## lead hexaferrite (PbFe<sub>12</sub>O<sub>19</sub>)
PBE0 results
lattice constant a: 5.883 Å
lattice constant c: 23.043 Å
expt.: a = 5.88, c = 23.02 Å (magnetoplumbite (M-type), 298 K)

## Na<sub>3</sub>WO<sub>4</sub>Cl [P4/nmm]
PBE0 results
theoretical least direct gap: 7.03 eV

## monoclinic copper germanium sulfide
DFT-PBEsol results
theoretical band gap: 0.1 eV
expt.: band gap = 1.65 eV (powder, 295 K, quantum-efficiency edge)

## Fe2SiO4 [Pnma]
DFT-HSE06 results
spin moment of Fe: 3.49 μB
expt.: ordered moment = 4 μB (for Fe, 4.2 K, Fe II site)

## lorandite (TlAsS<sub>2</sub>)
revPBE+D3 results
lattice constant a: 6.026 Å
lattice constant b: 11.240 Å
lattice constant c: 12.177 Å
cell angle β: 104.35 degrees

## KF [Fm-3m]
BLYP results
electronic permittivity: 1.93
expt.: electronic permittivity = 1.85 (square of refractive index)

## CeSn<sub>3</sub> [Pm-3m]
optB86b-vdW results
bulk modulus: 63 GPa
expt.: bulk modulus = 55 GPa

## indium (In) [I4/mmm]
revPBE results
bulk modulus: 32 GPa
expt.: bulk modulus = 41 GPa (298 K)

## full-Heusler Ru<sub>2</sub>VGe
PBE0 results
theoretical least direct gap: 1.50 eV

## V<sub>2</sub>CAs [P6<sub>3</sub>/mmc]
PBE+U results
remark: in its own antiferromagnetic order
magnetic moment: 0.0 μB/atom

## siderite (FeCO3) [R-3c]
PBE+U results
electronic permittivity: 3.47

## barium disilicate (BaSi<sub>2</sub>O<sub>5</sub>) [Pnma]
PBE0 results
remark: of the electrons alone, at long wavelengths
refractive index: 1.59
birefringence: 0.0254
expt.: refractive index = 1.617 (sanbornite (β, orthorhombic), at 589 nm, single value for biaxial crystal)

## tetragonal lead(II) tungstate
r²SCAN+D3 results
remark: D3 may have made this false
static dielectric constant: 22
expt.: static permittivity = 21.4 (ceramic, microwave frequency)

## CrP4 [C2/c]
OFR2 results
longitudinal speed of sound: 8.33 km/s
transverse speed of sound: 5.19 km/s
Debye temperature: 684 K

## gold monoiodide (AuI) [P4<sub>2</sub>/ncm]
OFR2 results
lattice constant a: 4.240 Å
lattice constant c: 14.244 Å
expt.: a = 4.35, c = 13.73 Å (tetragonal, powder)

## zirconium silicon sulfide (ZrSiS) [P4/nmm]
DFT-r2SCAN results
longitudinal speed of sound: 7.28 km/s
transverse speed of sound: 4.39 km/s
Debye temperature: 559 K

## zinc(II) oxide (ZnO)
HSE06+D3 results
isotropic shear modulus: 44.3 GPa
isotropic Young's modulus: 121 GPa
isotropic Poisson's ratio: 0.368
elastic constant C11: 217 GPa
elastic constant C12: 131 GPa
elastic constant C13: 114 GPa
expt.: shear modulus = 45 GPa (hexagonal, polycrystal, 293 K), Young's modulus = 123.5 GPa (bulk reference value, conventional grain size), Poisson's ratio = 0.357 (wurtzite, single crystal, 293 K, Hill average from single-crystal constants, ultrasonic pulse), C11 = 209 GPa (zincite, single crystal, 298 K), C12 = 120 GPa (zincite, single crystal, 298 K), C13 = 104.2 GPa (wurtzite)

## A15 Zr3Au [Pm-3n]
HSE06, corrected for spin-orbit coupling results
formation energy: -0.4 eV/atom

## 2H-tin(IV) sulfide [P-3m1]
vdW-DF2, Reuss's bound, as under hydrostatic pressure results
bulk modulus: 22 GPa
expt.: bulk modulus = 29 GPa (berndtite, single crystal, isothermal, linear P-V fit to 5 GPa, static compression)

## boron carbide (B<sub>4</sub>C) [Cm], r2SCAN-optimized structure
DD-r²SCANH results
theoretical least direct gap: 4.40 eV
expt.: B4C (R-3m): band gap = 2.09 eV (optical measurements)

## marcasite FeTe2 [Pnnm]
r²SCANh results
formation energy: 0.0 eV/atom
expt.: formation enthalpy = -17.2 kcal/mol (298 K)

## monoclinic bismuth manganite [C2/c]
rev-vdW-DF2 results
volume: 12 Å³/atom

## villiaumite (sodium fluoride), r2SCAN-optimized structure
r²SCAN with independent particles and r²SCAN's gap, at long wavelengths results
refractive index: 1.35
birefringence: 0.000
expt.: refractive index = 1.3258 (villiaumite, at 589 nm)

## AlB2-type MgB2 [P6/mmm]
DFT-HSE06 results
formation energy: -0.1 eV/atom
expt.: formation enthalpy = -55.66 kJ/mol (calorimetry)